Computed values

With DFT (r2SCAN), we obtain for NbVSe2Te2 [P-6m2] (at 3 GPa) a computed bandgap of 0.0 eV.

With GW (G₀W₀@PBE), we obtain for BaAlGeH [P3m1] (-2.25% uniaxial strain along [0001], other dimensions held) a computed bandgap of 1.0 eV.

Calculations on Co3 Ni1 Si2 [Amm2] with DFT (PBEsol) yield a computed bandgap of 0.0 eV.

With HSE03, we obtain for As2 Ba1 Ga2 [P2₁/c] (at 4.5 GPa) (remark: doubtful: the k-points may have missed a band edge, or a crossing of bands) a computed bandgap of 1.6 eV.

Calculations on Ti3CrCN3 [Cm] with DFT (PBEsol) yield a computed bandgap of 0.0 eV.

With DFT (LDA), we obtain for Al3 N1 P1 Sb1 [Cm] (+1.5% uniaxial strain along [100], other dimensions held) a computed bandgap of 0.0 eV.

With DFT (PBEsol), we obtain for Ge1 Pt6 Si2 [P6̄] a computed bandgap of 0.0 eV.

With DFT (PBE), we obtain for Sn3GeO8 [Immm] a computed bandgap of 0.6 eV.

With hybrid DFT (HSE06), we obtain for HfSn3O8 [I-42m] (on the lattice of HfZr3O8) a computed bandgap of 3.4 eV.

Calculations on K1 La1 O6 Ti2 [Pmm2] (on the lattice of KLaHf2O6) with DFT (PBEsol) yield a computed bandgap of 2.2 eV.

Calculations on MgZn3O4 [Pm] with HSE06@PBE yield a computed bandgap of 3.1 eV. Experimentally, Mg0.25Zn0.75O (alloy, wurtzite, P63mc) has a band gap of 3.8 eV (film, 300 K, optical absorption).

Calculations on Pb4 Se5 Sn1 [I4/mmm] (+2.4% biaxial strain in the (001) plane, other dimensions held) with DFT (PBE) yield a computed bandgap of 0.2 eV.

With revPBE, we obtain for ilmenite-type SnMnO₃ (at 5 GPa) a computed bandgap of 0.0 eV.

Calculations on Al1 Ga1 Se3 [R32] with DFT (r2SCAN) yield a computed bandgap of 0.3 eV.

With DFT (PBEsol), we obtain for an atomically thin sheet of platinum diselenide (+1% biaxial strain in its plane) a computed bandgap of 1.3 eV.

With DFT (LDA), we obtain for molybdenum sulfide selenide [P3̄m1] (+1.2% biaxial strain in the (0001) plane) a computed bandgap of 0.5 eV. Experiment gives MoSeS (P3m1) a band gap of 1.96 eV (film, 1 layer, 13 K, scanning tunnelling spectroscopy).

Calculations on CuZr [Pm-3m] (-1% biaxial strain in the (111) plane) with DFT (PBEsol) yield a computed bandgap of 0.0 eV.

With GLLB-SC, we obtain for a sheet of Mo2S3Te (-1.5% biaxial strain in its plane) a computed bandgap of 2.0 eV.

Calculations on Sb2NAs [P-4m2] with DFT (LDA) yield a computed bandgap of 0.0 eV.

With HSE06@PBE, we obtain for CdZnSeTe [Pmm2] (+2% biaxial strain in the (001) plane, other dimensions held) a computed bandgap of 1.4 eV.

Calculations on S1 Se2 Te1 W2 [Cm] (+3.6% shear strain between [001] and [010]) with rev-vdW-DF2 yield a computed bandgap of 0.8 eV.

Calculations on wurtzite AlP [P63mc] with DFT (r2SCAN) yield a computed bandgap of 2.3 eV. In experiments on AlP (zincblende, F-43m), the band gap is 2.42 eV (300 K, indirect).

Calculations on Ge1 Se1 Sn1 Te1 [Pmn2₁] with GLLB-SC yield a computed bandgap of 0.6 eV.

Calculations on Ge1 O4 Ti1 [Cmmm] (-1% biaxial strain in the (100) plane) with DFT (PBE) yield a computed bandgap of 1.3 eV.

With DFT (PBE), we obtain for Ag1 As1 Se2 [R3̄m] (at 0.5 GPa) a computed bandgap of 0.0 eV. Measurements on Ag1 As1 Se2 (rocksalt (B1), Fm-3m) at ambient pressure find a band gap of 0.9 eV.

Calculations on In1 N6 Sc4 Y1 [C2/m] (+1.6% biaxial strain in the (001) plane) with DFT (r2SCAN) yield a computed bandgap of 1.1 eV.

Calculations on As2 Ga1 Sc1 [R3̄m] with r2SCAN+rVV10 yield a computed bandgap of 0.0 eV.

With AM05, we obtain for KMgScN2 [P-4m2] (+2.4% uniaxial strain along [001]) a computed bandgap of 1.6 eV.

Calculations on Hf1 Mo2 Si2 [I4/mmm] with DFT (PBE) yield a computed bandgap of 0.0 eV.

With DFT (PBE), we obtain for W4S3Se5 [P3m1] (-1% biaxial strain in the (0001) plane) a computed bandgap of 0.7 eV.

Calculations on ordered Si₀.₁₂₅Ge₀.₈₇₅ [Cm] (at 2 GPa) with DFT (PBEsol) yield a computed bandgap of 0.0 eV.

With DFT (PBE), we obtain for Sb1 Sc1 Te3 [C2] a computed bandgap of 0.3 eV.